GFN1-xTB (tight binding) predicts that SiSn (space group Imm2, #44) has a mean atomic volume of 27.1 Å³/atom. LAK predicts that V2RuFe (space group P4/mmm) (-1.6% biaxial strain in the (100) plane) (remark: doubtful) has a near-Fermi-level density of states (DOS, window half-width ≈ 0.2 eV) of 0.916 states/eV per atom, a spin polarization ratio near the Fermi energy of 14.31 % and a maximum local spin moment of 2.233 Bohr magnetons. GFN1-xTB (tight binding) gives GeSi3 (space group R3m) a lowest Γ-point phonon frequency excluding acoustic modes (imaginary reported as negative) of 79.36 cm-1. DFT-PBEsol predicts that intermetallic PtCd2Zn (space group P4/mmm, #123) (ε_[001] = +1%, uniaxial) (remark: doubtful) has an average Poisson strain of -0.391 %. DFT-PBE gives Na3LiZn2S4 (space group Imm2) (+0.8% uniaxial strain along [100]) (remark: doubtful) a hole effective mass mh* harmonically averaged over directions of 1.239 m0. MS2 predicts that MnFe2 (space group Cmmm) (remark: doubtful: it includes the strain energy of another functional's geometry) has a formation enthalpy of 0.05 eV per atom. DFT-r2SCAN predicts that CdHgSSe (space group P3m1) (remark: without LO-TO splitting) has a top zone-centre optical mode of 272 cm-1. rev-vdW-DF2 predicts that WMoS3Se (space group P3m1, #156) ((0001) plane strained biaxially by -0.8%) has a calculated lowest direct bandgap of 0.899 eV. PET-OMat-S (machine-learned potential) gives wurtzite cadmium monosulfide (space group P63mc, #186) a mean atomic volume of 26.2 Å³/atom. Experimentally, it has a volume of 25.12 Å³/atom (diffraction). DFT-PBE predicts that GaAlO3 (gallium aluminum oxide) (space group Cm, #8) ((001) plane strained biaxially by -1%) has a longest O–X distance (X = first-shell neighbor) of 2.060 angstrom and an ε⊥ (normal to the (001) plane) of 0.578 %. DFT-PBE predicts that G-phase Cr6Ni16Si7 has a net magnetic moment μ of 0.00 μ_B/atom. MACE-MPA-0 (machine-learned potential) gives Cu2CeYSe4 (space group C2/m) a lowest Γ-point phonon frequency excluding acoustic modes (imaginary reported as negative) of 65.65 cm-1. SevenNet-0+D3(BJ) (machine-learned potential) gives Sn5S3Se7 (space group P3m1, #156) a lowest Γ-point phonon frequency excluding acoustic modes (imaginary reported as negative) of 10.98 cm-1. DFT-PBE predicts that HfGe3O8 (space group Immm, #71) (using the TiGe3O8 cell parameters) has an average nearest-neighbor distance of 1.897 angstrom and a mean bond length between the Hf site and its 6 nearest neighbours of 2.023 angstrom. PET-OMat-S (machine-learned potential) predicts that Al2Pb (space group Fm-3m) has a lowest Γ-point phonon frequency excluding acoustic modes (imaginary reported as negative) of 129.4 cm-1. DFT (LDA) gives WMoS3Te (space group P3m1) (remark: doubtful: it includes the strain energy of another functional's geometry) a formation enthalpy of -0.82 eV per atom. DFT-PBEsol gives In3As2Sb (space group P1, #1) ((010) plane strained biaxially by +2.25%) (remark: doubtful: it relaxed to a cell whose proportions differ from the given one's by over 8%) a strain energy per atom of 9.164 meV/atom and an average in-plane stress (σxx + σyy)/2 (tensile > 0) of 2.121 GPa. SCAN predicts that TiVGe4 (titanium vanadium germanide) (space group F222, #22) (ε_[010] = +3%, uniaxial) has a near-Fermi-level density of states (DOS, window half-width ≈ 0.2 eV) of 0.459 states/eV per atom. rev-vdW-DF2 predicts that Pt4Se7Te (space group Cm, #8) (-2.4% equibiaxial strain in (001), other strain components zero) has a near-Fermi-level density of states (DOS, window half-width ≈ 0.4 eV) of 0.315 states/eV per atom, a strain energy per atom of 12.14 meV/atom and an average in-plane stress (σxx + σyy)/2 (tensile > 0) of -4.025 GPa. LDA (VWN) predicts that BeZnO2 (beryllium zinc oxide) (space group I-42d, #122) has a calculated VBM–CBM gap of 2.60 eV. MACE-MPA-0 (machine-learned potential) gives Ni4GeSi3 (space group Pm, #6) ((001) plane strained biaxially by +0.8%) a mean atomic volume of 12.6 Å³/atom. PET-OMat-S (machine-learned potential) predicts that rhombohedral GeSe (space group R3m) (at 2 GPa) has a mean atomic volume of 22.7 Å³/atom. Experiment gives GeSe (Pnma) at ambient pressure a volume of 22.57 Å³/atom (diffraction). DFT-PBE predicts that WS3 (space group P6/mmm) has a near-Fermi-level density of states (DOS, window half-width ≈ 0.4 eV) of 0.554 states/eV per atom. r2SCAN+rVV10 predicts that ZrCo6Ge6 (zirconium cobalt germanide) (space group P6/mmm, #191) (+3% equibiaxial strain in (0001), other strain components zero) has a calculated VBM–CBM gap of 0.00 eV. DFT (LDA) gives AuVTe2 (space group P-3m1) (remark: not the ground state; doubtful: it includes the strain energy of another functional's geometry) a formation enthalpy of 0.04 eV per atom. WC predicts that intermetallic Mn2FePd9 (space group P4/mmm, #123) has a maximum local spin moment of 3.927 Bohr magnetons. DFT-r2SCAN gives Sn3PbGe4Si4 (space group Cm, #8) (ε_[010] = -0.5%, uniaxial) a mean atomic volume of 25.8 Å³/atom. GFN1-xTB (tight binding) predicts that ZrPtS2Se2 (space group P2/m) (remark: doubtful: it relaxed to a cell whose proportions differ from the given one's by over 8%) has an arithmetic mean of the Voigt and Reuss shear moduli of 16.99 GPa, an aggregate Young's modulus Y (VRH) of 45.12 GPa and a ν (Hill average) of 0.328. DFT-PBEsol gives dicesium trisulfide (Cs2S3) (space group Cmc21, #36) ((010) plane strained biaxially by -1%) a mean atomic volume of 32.6 Å³/atom. Experimentally, unstrained Cs2S3 (Cmc21) has a volume of 34.21 Å³/atom (diffraction). PBE0@PBE gives InGa2N3 (space group Cm) (-1% biaxial strain in the (100) plane) a calculated VBM–CBM gap of 2.26 eV. DFT-PBE gives FePtPd3Ni3 (space group P-4m2) (+2.25% shear strain between [001] and [100]) a near-Fermi-level density of states (DOS, window half-width ≈ 0.2 eV) of 1.253 states/eV per atom, a spin polarization ratio near the Fermi energy of -68.07 %, a maximum local spin moment of 3.149 Bohr magnetons, a strain energy per atom of 1.809 meV/atom and a shear stress of 1.930 GPa. DFT-PBEsol gives beta-disodium disulfide (space group P63/mmc, #194) ((11-20) plane strained biaxially by -1.5%) a lowest Γ-point phonon frequency excluding acoustic modes (imaginary reported as negative) of 68.38 cm-1.